DFT results

## triclinic Bi₃ThGe₅BO₁₈ (P1, no. 1)
r2SCANh results
volume: 14.1 Å³/atom

## rhombohedral Y₇Ir₆ (R3̄m, no. 166)
r2SCAN results
volume: 21.3 Å³/atom

## rhombohedral RbTi₁₀O₂N₉ (R3̄m, no. 166)
r2SCAN results
volume: 10.1 Å³/atom

## orthorhombic bismuth triselenide
optB88-vdW results
volume: 29.1 Å³/atom
measured: volume 28.11 Å³/atom (diffraction)

## Sr2BiScO6 (P21/c)
HSE06 results
volume: 13.7 Å³/atom

## tetragonal Ba₁₂TiO₈(O₂)₆ (P4/nmm, no. 129)
r2SCAN results
volume: 17.6 Å³/atom

## orthorhombic LiYO₂ (Pnma, no. 62)
r2SCAN results
volume: 12.4 Å³/atom
measured: LiYO2 (P21/c): volume 12.87 Å³/atom (diffraction)

## orthorhombic CoNi₂GeAs (Pnma, no. 62)
r2SCAN results
volume: 12.6 Å³/atom

## orthorhombic Pt₅Cu₂Si (Pbam, no. 55)
r2SCAN results
volume: 14.0 Å³/atom

## orthorhombic Ba₂MgIr₂ (Immm, no. 71)
r2SCAN+rVV10 results
volume: 25.7 Å³/atom

## CsPd4AlGe2 (P4/mmm)
r2SCAN results
volume: 21.9 Å³/atom

## PbHfO4 (Cmmm)
r2SCAN+rVV10 results
volume: 13.2 Å³/atom